DFT results

We ran HSE06+D3 on BeS (beryllium sulphide) in P-3m1 and found that its mean atomic volume is 15.7 Å3/atom.

We ran MACE-MPA-0 (machine-learned potential) on Ag4CoIr3Te8 in R-3m and found that its mean atomic volume is 27.2 Å3/atom.

When ScGe2TaO8 in I-4m2 is calculated with vdW-DF2, the mean atomic volume is 12.1 Å3/atom.

We ran r²SCAN on hexagonal Pd2Ge in P-62m and found that its mean atomic volume is 15.0 Å3/atom.

When Ag4Cu intermetallic in Pmmm is calculated with SevenNet-l3i5 (machine-learned potential), the mean atomic volume is 16.9 Å3/atom.

When wurtzite gallium(III) arsenide in P63mc is calculated with r²SCAN, the mean atomic volume is 22.8 Å3/atom. Measurements on GaAs (F-43m) find a volume of 22.59 Å³/atom (diffraction).

We ran r²SCAN on cesium palladium hydride (Cs2PdH4) in P42/mnm and found that its mean atomic volume is 24.5 Å3/atom.

We ran PET-OMat-S (machine-learned potential) on Au3Ag4In2 intermetallic in C2/m and found that its mean atomic volume is 18.8 Å3/atom.